DFT results

With MEAM (force field), we obtain for Pt (Fm-3m) (+0.8% biaxial strain in the (001) plane) an atomic volume of 15.1 Å^3/atom. In experiments on unstrained Pt (Fm-3m), the volume is 15.08 Å³/atom (diffraction).
Calculations on W6Ag (Fmmm) (-1.6% biaxial strain in the (100) plane) with GFN1-xTB (tight binding) yield an atomic volume of 17.2 Å^3/atom.